Calculated properties

| Crystal | Symmetry | System | Functional | Result | measured |
|---|---|---|---|---|---|
| orthorhombic Ca2SnO4 | No. 55 | - | a learned potential, harmonic, on a structure that the potential relaxed and DFT didn't | lowest zone-center optical phonon frequency (MLIP, imaginary shown as negative) 110 1/cm; MLIP highest zone-center phonon frequency without the non-analytical correction 645 1/cm; lowest vibrational wavenumber among modes that double the unit cell (machine-learned force field, negative when imaginary) 69 1/cm; most negative phonon frequency (MLIP, 0 if no imaginary modes) 0 1/cm; maximum phonon frequency (machine-learning potential) 698 1/cm; mean phonon frequency ⟨ω⟩ (MLIP) 344 1/cm | - |
| Sc3TaN4 | P63/mmc | - | a learned potential, harmonic, on a structure that the potential relaxed and DFT didn't | lowest zone-center optical phonon frequency (MLIP, imaginary shown as negative) 67 1/cm; MLIP highest zone-center phonon frequency without the non-analytical correction 695 1/cm; lowest vibrational wavenumber among modes that double the unit cell (machine-learned force field, negative when imaginary) 41 1/cm; most negative phonon frequency (MLIP, 0 if no imaginary modes) 0 1/cm; maximum phonon frequency (machine-learning potential) 695 1/cm; mean phonon frequency ⟨ω⟩ (MLIP) 409 1/cm | - |
| monoclinic Sc5Se2 | No. 15 | - | a learned potential, harmonic, on a structure that the potential relaxed and DFT didn't | lowest zone-center optical phonon frequency (MLIP, imaginary shown as negative) 75 1/cm; MLIP highest zone-center phonon frequency without the non-analytical correction 278 1/cm; lowest vibrational wavenumber among modes that double the unit cell (machine-learned force field, negative when imaginary) 39 1/cm; most negative phonon frequency (MLIP, 0 if no imaginary modes) 0 1/cm; maximum phonon frequency (machine-learning potential) 283 1/cm; mean phonon frequency ⟨ω⟩ (MLIP) 171 1/cm | - |
| tetragonal Y2Ge2O7 | No. 96 | - | a learned potential, harmonic, on a structure that the potential relaxed and DFT didn't | lowest zone-center optical phonon frequency (MLIP, imaginary shown as negative) 67 1/cm; MLIP highest zone-center phonon frequency without the non-analytical correction 918 1/cm; lowest vibrational wavenumber among modes that double the unit cell (machine-learned force field, negative when imaginary) 39 1/cm; most negative phonon frequency (MLIP, 0 if no imaginary modes) 0 1/cm; maximum phonon frequency (machine-learning potential) 935 1/cm; mean phonon frequency ⟨ω⟩ (MLIP) 391 1/cm | - |
| triclinic RbH3P2O6 | No. 2 | - | a learned potential, harmonic, on a structure that the potential relaxed and DFT didn't | lowest zone-center optical phonon frequency (MLIP, imaginary shown as negative) 53 1/cm; MLIP highest zone-center phonon frequency without the non-analytical correction 3154 1/cm; lowest vibrational wavenumber among modes that double the unit cell (machine-learned force field, negative when imaginary) 29 1/cm; most negative phonon frequency (MLIP, 0 if no imaginary modes) 0 1/cm; maximum phonon frequency (machine-learning potential) 3198 1/cm; mean phonon frequency ⟨ω⟩ (MLIP) 741 1/cm | - |
| tetragonal Ba2S3 | No. 109 | - | a learned potential, harmonic, on a structure that the potential relaxed and DFT didn't | lowest zone-center optical phonon frequency (MLIP, imaginary shown as negative) 32 1/cm; MLIP highest zone-center phonon frequency without the non-analytical correction 482 1/cm; lowest vibrational wavenumber among modes that double the unit cell (machine-learned force field, negative when imaginary) 17 1/cm; most negative phonon frequency (MLIP, 0 if no imaginary modes) 0 1/cm; maximum phonon frequency (machine-learning potential) 483 1/cm; mean phonon frequency ⟨ω⟩ (MLIP) 158 1/cm | - |
| tetragonal PbZrO4 | No. 88 | - | a learned potential, harmonic, on a structure that the potential relaxed and DFT didn't | lowest zone-center optical phonon frequency (MLIP, imaginary shown as negative) 47 1/cm; MLIP highest zone-center phonon frequency without the non-analytical correction 691 1/cm; lowest vibrational wavenumber among modes that double the unit cell (machine-learned force field, negative when imaginary) 15 1/cm; most negative phonon frequency (MLIP, 0 if no imaginary modes) 0 1/cm; maximum phonon frequency (machine-learning potential) 723 1/cm; mean phonon frequency ⟨ω⟩ (MLIP) 349 1/cm | - |
| orthorhombic Ca3Al2GeAs | No. 44 | - | a learned potential, harmonic, on a structure that the potential relaxed and DFT didn't | lowest zone-center optical phonon frequency (MLIP, imaginary shown as negative) 70 1/cm; MLIP highest zone-center phonon frequency without the non-analytical correction 402 1/cm; lowest vibrational wavenumber among modes that double the unit cell (machine-learned force field, negative when imaginary) 43 1/cm; most negative phonon frequency (MLIP, 0 if no imaginary modes) 0 1/cm; maximum phonon frequency (machine-learning potential) 404 1/cm; mean phonon frequency ⟨ω⟩ (MLIP) 173 1/cm | - |
| hexagonal Sc3SeS2 | No. 194 | - | a learned potential, harmonic, on a structure that the potential relaxed and DFT didn't | lowest zone-center optical phonon frequency (MLIP, imaginary shown as negative) 76 1/cm; MLIP highest zone-center phonon frequency without the non-analytical correction 342 1/cm; lowest vibrational wavenumber among modes that double the unit cell (machine-learned force field, negative when imaginary) 41 1/cm; most negative phonon frequency (MLIP, 0 if no imaginary modes) 0 1/cm; maximum phonon frequency (machine-learning potential) 346 1/cm; mean phonon frequency ⟨ω⟩ (MLIP) 216 1/cm | - |
| orthorhombic Dy2Pd2Ga | No. 71 | - | a learned potential, harmonic, on a structure that the potential relaxed and DFT didn't | lowest zone-center optical phonon frequency (MLIP, imaginary shown as negative) 84 1/cm; MLIP highest zone-center phonon frequency without the non-analytical correction 215 1/cm; lowest vibrational wavenumber among modes that double the unit cell (machine-learned force field, negative when imaginary) 55 1/cm; most negative phonon frequency (MLIP, 0 if no imaginary modes) 0 1/cm; maximum phonon frequency (machine-learning potential) 225 1/cm; mean phonon frequency ⟨ω⟩ (MLIP) 111 1/cm | - |
| Rb2Ba(CO3)2 | R-3m | - | a learned potential, harmonic, on a structure that the potential relaxed and DFT didn't | lowest zone-center optical phonon frequency (MLIP, imaginary shown as negative) 75 1/cm; MLIP highest zone-center phonon frequency without the non-analytical correction 1427 1/cm; lowest vibrational wavenumber among modes that double the unit cell (machine-learned force field, negative when imaginary) 41 1/cm; most negative phonon frequency (MLIP, 0 if no imaginary modes) 0 1/cm; maximum phonon frequency (machine-learning potential) 1548 1/cm; mean phonon frequency ⟨ω⟩ (MLIP) 461 1/cm | - |
| orthorhombic Ba3P4 | No. 43 | - | a learned potential, harmonic, on a structure that the potential relaxed and DFT didn't | lowest zone-center optical phonon frequency (MLIP, imaginary shown as negative) 55 1/cm; MLIP highest zone-center phonon frequency without the non-analytical correction 391 1/cm; lowest vibrational wavenumber among modes that double the unit cell (machine-learned force field, negative when imaginary) 39 1/cm; most negative phonon frequency (MLIP, 0 if no imaginary modes) 0 1/cm; maximum phonon frequency (machine-learning potential) 397 1/cm; mean phonon frequency ⟨ω⟩ (MLIP) 167 1/cm | - |
| anti-NiAs-type RhB | - | - | a learned potential, harmonic, on a structure that the potential relaxed and DFT didn't | lowest zone-center optical phonon frequency (MLIP, imaginary shown as negative) 213 1/cm; MLIP highest zone-center phonon frequency without the non-analytical correction 575 1/cm; lowest vibrational wavenumber among modes that double the unit cell (machine-learned force field, negative when imaginary) 127 1/cm; most negative phonon frequency (MLIP, 0 if no imaginary modes) 0 1/cm; maximum phonon frequency (machine-learning potential) 673 1/cm; mean phonon frequency ⟨ω⟩ (MLIP) 336 1/cm | - |
| rhombohedral BaZr4Te8 | No. 166 | - | a learned potential, harmonic, on a structure that the potential relaxed and DFT didn't | lowest zone-center optical phonon frequency (MLIP, imaginary shown as negative) 47 1/cm; MLIP highest zone-center phonon frequency without the non-analytical correction 239 1/cm; lowest vibrational wavenumber among modes that double the unit cell (machine-learned force field, negative when imaginary) 18 1/cm; most negative phonon frequency (MLIP, 0 if no imaginary modes) 0 1/cm; maximum phonon frequency (machine-learning potential) 242 1/cm; mean phonon frequency ⟨ω⟩ (MLIP) 115 1/cm | - |
| tetragonal FeVSbO6 | No. 102 | - | a learned potential, harmonic, on a structure that the potential relaxed and DFT didn't | lowest zone-center optical phonon frequency (MLIP, imaginary shown as negative) 109 1/cm; MLIP highest zone-center phonon frequency without the non-analytical correction 814 1/cm; lowest vibrational wavenumber among modes that double the unit cell (machine-learned force field, negative when imaginary) 70 1/cm; most negative phonon frequency (MLIP, 0 if no imaginary modes) 0 1/cm; maximum phonon frequency (machine-learning potential) 815 1/cm; mean phonon frequency ⟨ω⟩ (MLIP) 405 1/cm | - |
| anti-K2NiF4-type Ca4Bi2O | - | element: O | a learned potential, harmonic, on a structure that the potential relaxed and DFT didn't | lowest zone-center optical phonon frequency (MLIP, imaginary shown as negative) 64 1/cm; MLIP highest zone-center phonon frequency without the non-analytical correction 345 1/cm; lowest vibrational wavenumber among modes that double the unit cell (machine-learned force field, negative when imaginary) 33 1/cm; most negative phonon frequency (MLIP, 0 if no imaginary modes) 0 1/cm; maximum phonon frequency (machine-learning potential) 415 1/cm; mean phonon frequency ⟨ω⟩ (MLIP) 166 1/cm | - |
| trigonal K3V3O8 | No. 164 | - | a learned potential, harmonic, on a structure that the potential relaxed and DFT didn't | lowest zone-center optical phonon frequency (MLIP, imaginary shown as negative) 60 1/cm; MLIP highest zone-center phonon frequency without the non-analytical correction 968 1/cm; lowest vibrational wavenumber among modes that double the unit cell (machine-learned force field, negative when imaginary) -16 1/cm; most negative phonon frequency (MLIP, 0 if no imaginary modes) -20 1/cm; maximum phonon frequency (machine-learning potential) 981 1/cm | - |
| cubic TaTc | No. 221 | - | a learned potential, harmonic, on a structure that the potential relaxed and DFT didn't | lowest zone-center optical phonon frequency (MLIP, imaginary shown as negative) 196 1/cm; MLIP highest zone-center phonon frequency without the non-analytical correction 196 1/cm; lowest vibrational wavenumber among modes that double the unit cell (machine-learned force field, negative when imaginary) 110 1/cm; most negative phonon frequency (MLIP, 0 if no imaginary modes) 0 1/cm; maximum phonon frequency (machine-learning potential) 260 1/cm; mean phonon frequency ⟨ω⟩ (MLIP) 184 1/cm | - |
| cubic NaO | No. 221 | - | a learned potential, harmonic, on a structure that the potential relaxed and DFT didn't | lowest zone-center optical phonon frequency (MLIP, imaginary shown as negative) 253 1/cm; MLIP highest zone-center phonon frequency without the non-analytical correction 253 1/cm; lowest vibrational wavenumber among modes that double the unit cell (machine-learned force field, negative when imaginary) 135 1/cm; most negative phonon frequency (MLIP, 0 if no imaginary modes) -205 1/cm; maximum phonon frequency (machine-learning potential) 292 1/cm | NaO (P-62m): highest zone-centre phonon = 794 cm⁻¹ (powder, Raman) |
| hexagonal Ti2GeN | No. 194 | element: Ge | a learned potential, harmonic, on a structure that the potential relaxed and DFT didn't | lowest zone-center optical phonon frequency (MLIP, imaginary shown as negative) 104 1/cm; MLIP highest zone-center phonon frequency without the non-analytical correction 603 1/cm; lowest vibrational wavenumber among modes that double the unit cell (machine-learned force field, negative when imaginary) 62 1/cm; most negative phonon frequency (MLIP, 0 if no imaginary modes) 0 1/cm; maximum phonon frequency (machine-learning potential) 603 1/cm; mean phonon frequency ⟨ω⟩ (MLIP) 316 1/cm | - |
| orthorhombic Nb4V2Si5 | No. 72 | - | a learned potential, harmonic, on a structure that the potential relaxed and DFT didn't | lowest zone-center optical phonon frequency (MLIP, imaginary shown as negative) 127 1/cm; MLIP highest zone-center phonon frequency without the non-analytical correction 467 1/cm; lowest vibrational wavenumber among modes that double the unit cell (machine-learned force field, negative when imaginary) 76 1/cm; most negative phonon frequency (MLIP, 0 if no imaginary modes) 0 1/cm; maximum phonon frequency (machine-learning potential) 467 1/cm; mean phonon frequency ⟨ω⟩ (MLIP) 264 1/cm | - |
| tetragonal BaSrZr2O6 | No. 107 | - | a learned potential, harmonic, on a structure that the potential relaxed and DFT didn't | lowest zone-center optical phonon frequency (MLIP, imaginary shown as negative) -139 1/cm; MLIP highest zone-center phonon frequency without the non-analytical correction 848 1/cm; lowest vibrational wavenumber among modes that double the unit cell (machine-learned force field, negative when imaginary) -123 1/cm; most negative phonon frequency (MLIP, 0 if no imaginary modes) -139 1/cm; maximum phonon frequency (machine-learning potential) 848 1/cm | - |
| hexagonal Sc4GaS3 | No. 194 | element: Ga, at: M | a learned potential, harmonic, on a structure that the potential relaxed and DFT didn't | lowest zone-center optical phonon frequency (MLIP, imaginary shown as negative) 56 1/cm; MLIP highest zone-center phonon frequency without the non-analytical correction 356 1/cm; lowest vibrational wavenumber among modes that double the unit cell (machine-learned force field, negative when imaginary) 29 1/cm; most negative phonon frequency (MLIP, 0 if no imaginary modes) 0 1/cm; maximum phonon frequency (machine-learning potential) 361 1/cm; mean phonon frequency ⟨ω⟩ (MLIP) 225 1/cm | - |
| orthorhombic In3AsS2 | No. 31 | - | a learned potential, harmonic, on a structure that the potential relaxed and DFT didn't | lowest zone-center optical phonon frequency (MLIP, imaginary shown as negative) 32 1/cm; MLIP highest zone-center phonon frequency without the non-analytical correction 346 1/cm; lowest vibrational wavenumber among modes that double the unit cell (machine-learned force field, negative when imaginary) 17 1/cm; most negative phonon frequency (MLIP, 0 if no imaginary modes) 0 1/cm; maximum phonon frequency (machine-learning potential) 351 1/cm; mean phonon frequency ⟨ω⟩ (MLIP) 171 1/cm | - |
| cubic ZrRu3B | No. 221 | - | a learned potential, harmonic, on a structure that the potential relaxed and DFT didn't | lowest zone-center optical phonon frequency (MLIP, imaginary shown as negative) 155 1/cm; MLIP highest zone-center phonon frequency without the non-analytical correction 654 1/cm; lowest vibrational wavenumber among modes that double the unit cell (machine-learned force field, negative when imaginary) 109 1/cm; most negative phonon frequency (MLIP, 0 if no imaginary modes) 0 1/cm; maximum phonon frequency (machine-learning potential) 740 1/cm; mean phonon frequency ⟨ω⟩ (MLIP) 277 1/cm | - |
| orthorhombic Sr3PtZn3 | No. 44 | - | a learned potential, harmonic, on a structure that the potential relaxed and DFT didn't | lowest zone-center optical phonon frequency (MLIP, imaginary shown as negative) 47 1/cm; MLIP highest zone-center phonon frequency without the non-analytical correction 187 1/cm; lowest vibrational wavenumber among modes that double the unit cell (machine-learned force field, negative when imaginary) 24 1/cm; most negative phonon frequency (MLIP, 0 if no imaginary modes) 0 1/cm; maximum phonon frequency (machine-learning potential) 190 1/cm; mean phonon frequency ⟨ω⟩ (MLIP) 102 1/cm | - |
| V2AlC MAX phase | P63/mmc | element: C | a learned potential, harmonic, on a structure that the potential relaxed and DFT didn't | lowest zone-center optical phonon frequency (MLIP, imaginary shown as negative) 113 1/cm; MLIP highest zone-center phonon frequency without the non-analytical correction 710 1/cm; lowest vibrational wavenumber among modes that double the unit cell (machine-learned force field, negative when imaginary) 71 1/cm; most negative phonon frequency (MLIP, 0 if no imaginary modes) 0 1/cm; maximum phonon frequency (machine-learning potential) 726 1/cm; mean phonon frequency ⟨ω⟩ (MLIP) 379 1/cm | - |
| rhombohedral Al2Ti5N3 | No. 166 | - | a learned potential, harmonic, on a structure that the potential relaxed and DFT didn't | lowest zone-center optical phonon frequency (MLIP, imaginary shown as negative) 96 1/cm; MLIP highest zone-center phonon frequency without the non-analytical correction 616 1/cm; lowest vibrational wavenumber among modes that double the unit cell (machine-learned force field, negative when imaginary) 55 1/cm; most negative phonon frequency (MLIP, 0 if no imaginary modes) 0 1/cm; maximum phonon frequency (machine-learning potential) 632 1/cm; mean phonon frequency ⟨ω⟩ (MLIP) 362 1/cm | - |
| monoclinic In2AlAsSe3 | No. 8 | - | a learned potential, harmonic, on a structure that the potential relaxed and DFT didn't | lowest zone-center optical phonon frequency (MLIP, imaginary shown as negative) 42 1/cm; MLIP highest zone-center phonon frequency without the non-analytical correction 425 1/cm; lowest vibrational wavenumber among modes that double the unit cell (machine-learned force field, negative when imaginary) 32 1/cm; most negative phonon frequency (MLIP, 0 if no imaginary modes) 0 1/cm; maximum phonon frequency (machine-learning potential) 438 1/cm; mean phonon frequency ⟨ω⟩ (MLIP) 169 1/cm | - |
| Ca3Ag6Sn5 | Immm | element: Ca | a learned potential, harmonic, on a structure that the potential relaxed and DFT didn't | lowest zone-center optical phonon frequency (MLIP, imaginary shown as negative) 30 1/cm; MLIP highest zone-center phonon frequency without the non-analytical correction 184 1/cm; lowest vibrational wavenumber among modes that double the unit cell (machine-learned force field, negative when imaginary) 27 1/cm; most negative phonon frequency (MLIP, 0 if no imaginary modes) 0 1/cm; maximum phonon frequency (machine-learning potential) 191 1/cm; mean phonon frequency ⟨ω⟩ (MLIP) 111 1/cm | - |
| orthorhombic Li3Sr3Cd | No. 44 | - | a learned potential, harmonic, on a structure that the potential relaxed and DFT didn't | lowest zone-center optical phonon frequency (MLIP, imaginary shown as negative) 48 1/cm; MLIP highest zone-center phonon frequency without the non-analytical correction 305 1/cm; lowest vibrational wavenumber among modes that double the unit cell (machine-learned force field, negative when imaginary) -31 1/cm; most negative phonon frequency (MLIP, 0 if no imaginary modes) -31 1/cm; maximum phonon frequency (machine-learning potential) 313 1/cm | - |
| Sr14Nb6O29 | P1 | - | a learned potential, harmonic, on a structure that the potential relaxed and DFT didn't | lowest zone-center optical phonon frequency (MLIP, imaginary shown as negative) 28 1/cm; MLIP highest zone-center phonon frequency without the non-analytical correction 808 1/cm; lowest vibrational wavenumber among modes that double the unit cell (machine-learned force field, negative when imaginary) -24 1/cm; most negative phonon frequency (MLIP, 0 if no imaginary modes) -24 1/cm; maximum phonon frequency (machine-learning potential) 814 1/cm | - |